Simulation summary

Q: What does r2SCAN meta-GGA give for Ba2Sr2InGa3Al4 (space group I4mm) (+1.5% shear strain between [110] and [001]) (remark: without LO-TO splitting)?
A: The maximum zone-center phonon frequency (no LO-TO splitting) is 266 cm⁻¹.

Task: estimate the r2SCAN meta-GGA result for WRuCoPt (space group Pmmm).
Answer: volume 13.7 Å³ per atom

Q: What does DFT (PBEsol) give for WRu₂Ni (space group P4/mmm) (uniaxial strain ε = -2% along [001]) (remark: without LO-TO splitting)?
A: The maximum zone-center phonon frequency (no LO-TO splitting) is 239 cm⁻¹.

Q: What does r2SCAN meta-GGA give for In6PAs3Sb2 (space group P-4m2)?
A: The cell length a is 4.404 angstrom, the c lattice constant is 18.66 angstrom, the crystal density is 5.450 g/cm³ and the average nearest-neighbour interatomic distance is 2.672 angstrom.

Q: What does PBEsol+D3(BJ) give for Ba3P2O2Se6 (space group P-3m1) (-0.75% biaxial strain in the (0001) plane)?
A: The calculated min. direct gap is 1.092 eV.

Q: What does r2SCAN meta-GGA give for Ta3Pb (space group P4/mmm)?
A: The lowest zone-centre optic mode frequency (negative when imaginary) is 109.4 cm⁻¹.

Task: estimate the HSE06 hybrid DFT result for Sn2PtS3Te3 (space group P3m1).
Answer: electronic DOS in a window of about ±0.2 eV centered on the Fermi energy 0.136 states/eV per atom

Q: What does HSE12 give for In4GeS3 (space group I4/mmm) (+2% uniaxial strain along [100])?
A: The calculated Eg is 0.00 eV.

Q: What does r2SCAN meta-GGA give for LiBiS2 (space group R-3m) (+0.75% biaxial strain in the (0001) plane)?
A: The cell length a is 3.987 angstrom, the c lattice constant is 18.82 angstrom, the crystal density is 5.383 g/cm³, the average nearest-neighbour interatomic distance is 2.765 angstrom, the minimum distance from S to its nearest neighbors is 2.743 angstrom and the longest S–neighbour distance in the first coordination sphere is 2.830 angstrom.

Q: What does PET-OMat-S (machine-learned potential) give for CaBi (space group P6₃/mmc)?
A: The lowest zone-centre optic mode frequency (negative when imaginary) is 59.18 cm⁻¹.

Q: What does DFT (PBEsol) give for MAX-phase Ti₂AlN ((0001) in-plane biaxial strain of +1%) (remark: without LO-TO splitting)?
A: The maximum zone-center phonon frequency (no LO-TO splitting) is 604 cm⁻¹.

Q: What does DFT-LDA give for CsKPdCl₄ (space group Pmmm)?
A: The polycrystalline shear modulus in the Voigt-Reuss-Hill approximation is 10.75 GPa, the E_VRH is 27.45 GPa, the Voigt-Reuss-Hill Poisson ratio ν_VRH is 0.277, the longitudinal wave speed cL in a polycrystal is 3.198 km/s and the transverse sound velocity vt of the polycrystalline aggregate is 1.777 km/s.

Task: estimate the MACE-MPA-0+D3(BJ) (machine-learned potential) result for PtZr₂S₃Se₃ (space group P3m1).
Answer: formation energy from the elements -1.13 eV atom⁻¹

Q: What does MACE-MPA-0 (machine-learned potential) give for CoSiN₂ (space group P6₃/mmc)?
A: The polycrystalline shear modulus in the Voigt-Reuss-Hill approximation is 51.34 GPa, the E_VRH is 142.8 GPa, the elastic tensor component C11 is 224.3 GPa, the elastic tensor component C12 is 158.3 GPa, the elastic tensor component C13 is 238.5 GPa and the elastic tensor component C33 is 551.6 GPa.

Q: What does HSE06 hybrid DFT give for ordered Hg₀.₇₅Zn₀.₂₅Se₀.₇₅Te₀.₂₅ (space group R3m)?
A: The volume is 29.1 Å³ per atom.

Q: What does r2SCAN+rVV10 give for NbF₂Cl₂ (space group P2/c) (at a pressure of 4.5 GPa)?
A: The volume is 17.0 Å³ per atom.

Q: What does rSCAN give for ZnCu₃ (space group Fm3̄m) (remark: doubtful: it includes the strain energy of another functional's geometry)?
A: The formation energy from the elements is -0.05 eV atom⁻¹.
As measured, ZnCu3 (phase not stated) has a formation enthalpy of -30.1 kJ/mol (298 K).

Q: What does HSE06 hybrid DFT give for PtAu₂Cu₉ (space group P3̄m1)?
A: The calculated Eg is 0.00 eV.

Q: What does PBEsol+U give for SrMoF₆ (space group P312)?
A: The lowest zone-centre optic mode frequency (negative when imaginary) is 55.92 cm⁻¹.

Q: What does DFT (PBEsol) give for TiTaIn2 (space group P4/mmm)?
A: The lowest zone-centre optic mode frequency (negative when imaginary) is 89.72 cm⁻¹.

Q: What does r2SCAN+rVV10 give for TaZnSi₂ (space group P4/mmm)?
A: The formation energy from the elements is 0.14 eV atom⁻¹.

Q: What does r2SCAN meta-GGA give for In2AlAs2Sb (space group I-4m2)?
A: The lowest zone-centre optic mode frequency (negative when imaginary) is 44.36 cm⁻¹, the lattice thermal conductivity at room temperature, averaged over x, y and z is 11.51 W/m·K, the in-plane (⊥ c) lattice thermal conductivity at room temperature is 13.43 W/m·K and the isotropic average of the lattice thermal conductivity tensor at room temperature in the absence of isotopic disorder is 11.54 W/m·K.

Task: estimate the DFT-LDA result for ScPdPtSn (space group F4̄3m).
Answer: electronic DOS in a window of about ±0.2 eV centered on the Fermi energy 0.484 states/eV per atom and average Fermi velocity 5.493 10⁵ m/s

Task: estimate the r2SCAN meta-GGA result for rocksalt indium phosphide.
Answer: electronic DOS in a window of about ±0.2 eV centered on the Fermi energy 0.506 states/eV per atom, average Fermi velocity 7.008 10⁵ m/s, polycrystalline shear modulus in the Voigt-Reuss-Hill approximation 42.05 GPa, E_VRH 108.3 GPa, elastic tensor component C11 165.2 GPa and elastic tensor component C12 45.42 GPa
As measured, InP (F-43m) has a shear modulus of 34.3 GPa (isotropic average of measured elastic constants) and a Young's modulus of 89 GPa.

Task: estimate the DFT (PBEsol) result for CaSb₂HfO₆ (space group R3) (remark: without LO-TO splitting).
Answer: maximum zone-center phonon frequency (no LO-TO splitting) 694 cm⁻¹

Task: estimate the r2SCAN+D3(BJ) result for tungsten oxytetrachloride (space group P1̄).
Answer: formation energy from the elements -1.39 eV atom⁻¹
When WOCl4 (I4) is measured, the formation enthalpy is -671 kJ/mol (298 K).

Q: What does WC give for HfCuAg3Zn (space group R3m)?
A: The electronic DOS in a window of about ±0.2 eV centered on the Fermi energy is 0.273 states/eV per atom.

Task: estimate the GW (G0W0@r2SCAN) result for AgBSe2 (space group Cc) (at 4 GPa).
Answer: calculated min. direct gap 1.774 eV

Q: What does HSE06 hybrid DFT give for ScCuCoGa (space group F-43m) (remark: doubtful: a missing or small moment may come from starting with too little spin, or none)?
A: The incompressibility is 133 GPa.

Task: estimate the PET-MAD-S 1.6 (machine-learned potential) result for ordered Mg₀.₂Cd₀.₄Zn₀.₄Se (space group I4̄m2).
Answer: polycrystalline shear modulus in the Voigt-Reuss-Hill approximation 20.36 GPa, E_VRH 54.10 GPa, elastic tensor component C11 84.54 GPa, elastic tensor component C12 26.81 GPa, elastic tensor component C13 44.74 GPa and elastic tensor component C33 71.96 GPa

Task: estimate the optB86b-vdW result for Pb₃Sn₃Se₂Te₄ (space group C2/m).
Answer: calculated Eg 0.18 eV

Task: estimate the r2SCAN meta-GGA result for RhSn2 (space group I4/mcm) (+1% biaxial strain in the (110) plane) (remark: without LO-TO splitting).
Answer: maximum zone-center phonon frequency (no LO-TO splitting) 218 cm⁻¹